Computed values

DFT (r2SCAN) predicts that Ti₆PtSn (Pm3̄, no. 200) has a crystal density of 7.443 g/cm^3, a mean nearest-neighbor separation of 2.556 Å, an a-axis length of 5.118 Å and a Sn-site bond length averaged over the 12 nearest neighbours of 2.885 Å.

DFT-PBEsol predicts that AuPd3 (Pmm2) has a crystal density of 14.08 g/cm^3, a mean nearest-neighbor separation of 2.744 Å, an a-axis length of 2.753 Å, a b-axis length of 4.616 Å, a c lattice constant of 4.790 Å and a Pd-site bond length averaged over the 12 nearest neighbours of 2.781 Å.

DFT (r2SCAN) gives BeCd₂Zn₂S₅ (Imm2, no. 44) a crystal density of 4.238 g/cm^3, a mean nearest-neighbor separation of 2.328 Å, an a-axis length of 3.823 Å, a b-axis length of 3.824 Å, a c lattice constant of 28.13 Å and a S-site bond length averaged over the 4 nearest neighbours of 2.380 Å.

DFT (r2SCAN) gives MoReSi (P6̄2m, no. 189) a crystal density of 12.20 g/cm^3, a mean nearest-neighbor separation of 2.560 Å, an a-axis length of 7.063 Å, a c lattice constant of 2.933 Å and a Mo-site bond length averaged over the 11 nearest neighbours of 2.739 Å.

DFT (r2SCAN) predicts that Ag₂CdSnSe₃S (Pm, no. 6) has a crystal density of 5.446 g/cm^3, a mean nearest-neighbor separation of 2.540 Å, an a-axis length of 7.027 Å, a b-axis length of 4.142 Å, a c lattice constant of 7.498 Å and a β angle of the conventional unit cell of 90.62 °.

DFT (r2SCAN) gives Ga₄AlAsBi₄ (R3m, no. 160) a crystal density of 6.693 g/cm^3, a mean nearest-neighbor separation of 2.658 Å, an a-axis length of 4.403 Å, a c lattice constant of 53.95 Å and a Bi-site bond length averaged over the 4 nearest neighbours of 2.725 Å.

DFT (r2SCAN) gives CdCu₂Zn₂Se₅ (R3m, no. 160) a crystal density of 5.591 g/cm^3, a mean nearest-neighbor separation of 2.432 Å, an a-axis length of 3.979 Å, a c lattice constant of 49.72 Å and a Cu-site bond length averaged over the 4 nearest neighbours of 2.400 Å.

hybrid DFT (HSE06) predicts that yttrium sesquioxide (R3̄c, no. 167) has a crystal density of 5.181 g/cm^3, a mean nearest-neighbor separation of 2.232 Å, an a-axis length of 5.767 Å, a c lattice constant of 15.08 Å and an average bond length from Y to its 6 closest atoms of 2.289 Å. Experiment gives Y2O3 (cubic, Ia-3) a density of 5 g/cm³ (theoretical density, X-ray and pycnometer).

DFT (r2SCAN) gives CsLiTe (Pnma, no. 62) a crystal density of 3.678 g/cm^3, a mean nearest-neighbor separation of 3.037 Å, an a-axis length of 8.945 Å, a b-axis length of 4.874 Å, a c lattice constant of 11.08 Å and a Cs-site bond length averaged over the 16 nearest neighbours of 4.324 Å.

DFT (r2SCAN) predicts that Sr2LaNbO6 (Fm-3m) has a crystal density of 5.242 g/cm^3, a mean nearest-neighbor separation of 2.227 Å, an a-axis length of 8.606 Å and a shortest distance between niobium and a neighbouring atom of 1.979 Å.

DFT (r2SCAN) gives Fe3Ge (Fm-3m) (+1% biaxial strain in the (110) plane) a crystal density of 8.307 g/cm^3, a mean nearest-neighbor separation of 2.481 Å, a smallest first-neighbour distance of iron of 2.480 Å, a longest Fe–neighbour distance in the first coordination sphere of 2.517 Å and a strain component in the direction normal to (110) of -1.091 %.

DFT (r2SCAN) gives SrAuAs (P6̄m2, no. 187) a crystal density of 7.960 g/cm^3, a mean nearest-neighbor separation of 2.838 Å, an a-axis length of 4.452 Å, a c lattice constant of 4.369 Å and an As-site bond length averaged over the 3 nearest neighbours of 2.570 Å.

hybrid DFT (HSE06) predicts that rhombohedral LaGaO3 (R-3c) has a crystal density of 7.258 g/cm^3, a mean nearest-neighbor separation of 2.062 Å, an a-axis length of 5.526 Å, a c lattice constant of 13.32 Å and an average bond length from Ga to its 6 closest atoms of 1.975 Å. Experiment gives LaGaO3 (R-3c) a = 5.543, c = 13.433 Å (diffraction). Experiment gives LaGaO3 (perovskite, Pnma) a density of 7.208 g/cm³ (from unit-cell volume).

DFT (r2SCAN) predicts that BaAu₂AgZn₂ (P3̄m1, no. 164) has a crystal density of 9.648 g/cm^3, a mean nearest-neighbor separation of 2.804 Å, an a-axis length of 4.520 Å, a c lattice constant of 7.491 Å and a Ba-site bond length averaged over the 14 nearest neighbours of 3.575 Å.

DFT (r2SCAN) predicts that ordered In₀.₂₅Ga₀.₂₅Al₀.₅P (P4̄2m, no. 111) has a crystal density of 3.480 g/cm^3, a mean nearest-neighbor separation of 2.396 Å, an a-axis length of 5.580 Å, a c lattice constant of 5.555 Å and a P-site bond length averaged over the 4 nearest neighbours of 2.414 Å.

hybrid DFT (HSE06) predicts that RbSrSbCl6 (P312) has a crystal density of 2.557 g/cm^3, a mean nearest-neighbor separation of 2.771 Å, an a-axis length of 7.323 Å, a c lattice constant of 7.096 Å and a Sr-site bond length averaged over the 6 nearest neighbours of 2.897 Å.